GGA-PBEsol run on Mg2O3Zn [I4/mmm], at p = 16 GPa finished: volume = 9 Å³ per atom
GGA-PBEsol run on NiSeTe [P3m1] finished: volume = 19 Å³ per atom
LDA run on AlMg2Pd2 [Immm], uniaxial [001] strain of +1.5% finished: volume = 17 Å³ per atom
GGA-PBEsol run on 2H-gallium phosphide, +1% isotropic strain within the (11-20) plane finished: volume = 20 Å³ per atom [lab value: unstrained GaP (F-43m): volume 20.24 Å³/atom (diffraction)]
r2SCAN+D3(BJ) run on GaN2Sc [P4/nmm] finished: volume = 10 Å³ per atom
PBEsol+U run on HHfN [F-43m] finished: volume = 10 Å³ per atom
GGA-PBEsol run on AuInPt3Sn [P3m1] finished: volume = 17 Å³ per atom
PET-OMat-S (machine-learned potential) run on In3Rh2 [P-3m1], uniaxial [0001] strain of -2.4% finished: volume = 20 Å³ per atom
SCAN+rVV10 run on AgInSe4Sn [I-4] finished: volume = 28 Å³ per atom
PET-OMAD-S (machine-learned potential) run on N4TiV2W [P3m1] finished: volume = 9 Å³ per atom
vdW-DF3-opt2 run on Ni2PdSc3 [P4/mmm] finished: volume = 16 Å³ per atom
GGA-PBEsol run on manganese telluride [Cmc21] finished: volume = 29 Å³ per atom [lab value: MnTe (P63/mmc): volume 25.08 Å³/atom (diffraction)]
GGA-PBEsol run on BaBe2As2 [I4/mmm] finished: volume = 19 Å³ per atom
r²SCAN run on zinc-blende ZnTe, +0.75% isotropic strain within the (111) plane finished: volume = 29 Å³ per atom [lab value: unstrained ZnTe (F-43m): volume 28.22 Å³/atom (diffraction)]
LDA run on A15 SnTa3 finished: volume = 18 Å³ per atom [lab value: volume 18.36 Å³/atom (diffraction)]
r2SCAN+SOC run on NaSrCaInBr6 [R3] finished: volume = 35 Å³ per atom